First-principles data

Calculations on TaHf2P3 (Immm) (at 3 GPa) with r²SCAN yield a mean density of states in a window of roughly ±0.2 eV centred on E<sub>F</sub> of 0.482 states/eV per atom. Calculations on Sr<sub>2</sub>NiTeO<sub>6</sub> (Immm, orthorhombic) (spin-parallel state) with HSE06 yield a theoretical electronic band gap of 3.10 eV. In experiments on Sr2NiTeO6 (C2/m), the band gap is 3.97 eV (powder, diffuse reflectance). With GGA-PBEsol, we obtain for LuBiO<sub>3</sub> (R3c, rhombohedral) (remark: doubtful) a harmonic average of the effective mass of holes over crystal directions of 2.425 m_0. With r²SCAN, we obtain for Zr2InN (P63/mmc) (+0.8% biaxial strain in the (0001) plane) a volume of 17.6 Å^3/atom.